First-principles data

Measurements on TiO2 (P42/mnm) find a band gap of 3.0 eV (rutile, bulk). According to PBE, rutile TiO2 [P42/mnm] has a computed largest energy gap near the Fermi level of 1.829 eV and a computed E_LUMO − E_HOMO of 1.829 eV. Experimentally, W0.5Mo0.5Se2 (monolayer, P63/mmc) has an optical gap of 1.57 eV (monolayer, 300 K, photoluminescence). According to PBE, a chlorine atom occupying a selenium lattice site (next to 3 Mo) in ordered W0.5Mo0.5Se2 [P-6m2] (6.25% Cl) has a computed largest energy gap near the Fermi level of 0.568 eV and a computed E_LUMO − E_HOMO of 0.000 eV. Measurements on Mg0.25Zn0.75O (alloy, wurtzite, P63mc) find a band gap of 3.8 eV (film, 300 K, optical absorption). According to r2SCAN, MgZn3O4 [Amm2] has a computed largest energy gap near the Fermi level of 1.674 eV and a computed E_LUMO − E_HOMO of 1.674 eV. According to PBEsol, a neutral sulfur vacancy defect in Ga2S2Te [I4_1md] (30-atom cell) has a computed largest energy gap near the Fermi level of 1.500 eV and a computed E_LUMO − E_HOMO of 1.500 eV. As measured, ZnO (F-43m) has a band gap of 3.27 eV (zinc blende). At the PBE level, ZnO [F-43m] shows a computed largest energy gap near the Fermi level of 0.684 eV and a computed E_LUMO − E_HOMO of 0.684 eV. At the PBE+D3(BJ) level, a neutral tellurium-on-sulfur antisite (next to 4 Zn) in BeZn2S2Te [Imm2] (30-atom cell) shows a computed largest energy gap near the Fermi level of 1.531 eV and a computed E_LUMO − E_HOMO of 1.531 eV. Experimentally, undoped MgO (Fm-3m) has a band gap of 7.8 eV (direct). At the HSE06@PBE level, a neutral fluorine interstitial defect in B1 MgO (32-atom cell) (remark: doubtful) shows a computed largest energy gap near the Fermi level of 3.480 eV. At the PBE level, Sn substituting for Nb in Li2TaNbO6 [R3] (1 in 4) shows a computed largest energy gap near the Fermi level of 3.450 eV and a computed E_LUMO − E_HOMO of 0.000 eV. According to HSE06, a neutral tellurium vacancy defect in a sheet of GaTe (under +2.4% of biaxial strain in its plane, 36-atom cell) has a computed largest energy gap near the Fermi level of 0.664 eV and a computed E_LUMO − E_HOMO of 0.664 eV. According to AM05, a nickel atom occupying a lithium lattice site in LiSrSbS3 [P2_1/c] (1 in 4) has a computed largest energy gap near the Fermi level of 0.434 eV and a computed E_LUMO − E_HOMO of 0.031 eV. As measured, undoped Ba2PbO4 (I4/mmm) has a band gap of 1.45 eV (powder, diffuse reflectance). At the PBEsol level, a chlorine atom occupying an oxygen lattice site (next to 2 Pb) in Ruddlesden-Popper Ba2PbO4 (5% Cl) (remark: doubtful) shows a computed largest energy gap near the Fermi level of 1.127 eV. According to HSE06, ordered Cs0.5Rb0.5Cl [P4/mmm] has a computed largest energy gap near the Fermi level of 6.018 eV and a computed E_LUMO − E_HOMO of 6.018 eV. As measured, NbN (phase not stated) has a band gap of 0 eV (a metal, no gap). At the HSE06 level, NbN [I4_1md] shows a computed largest energy gap near the Fermi level of 0.950 eV and a computed E_LUMO − E_HOMO of 0.950 eV. Experiment gives CaS (Fm-3m) a band gap of 4.43 eV. At the r2SCAN level, rock-salt CaS [Fm-3m] shows a computed largest energy gap near the Fermi level of 2.722 eV and a computed E_LUMO − E_HOMO of 2.722 eV. At the HSEsol level, a cadmium atom occupying an aluminum lattice site (site 1 of 2) in ordered Ga0.5Al0.5N [P3m1] (1 in 8) shows a computed largest energy gap near the Fermi level of 2.631 eV, a computed E_LUMO − E_HOMO of 0.000 eV and a maximum atom-resolved spin moment of 0.229 μB. At the HSE06@PBE level, a neutral Ge vacancy (site 1 of 2) in GeSiO4 [Cc] (24-atom cell) shows a computed largest energy gap near the Fermi level of 2.501 eV, a computed E_LUMO − E_HOMO of 1.243 eV, a total magnetization of the cell of 3.999 μB and a maximum atom-resolved spin moment of 0.568 μB.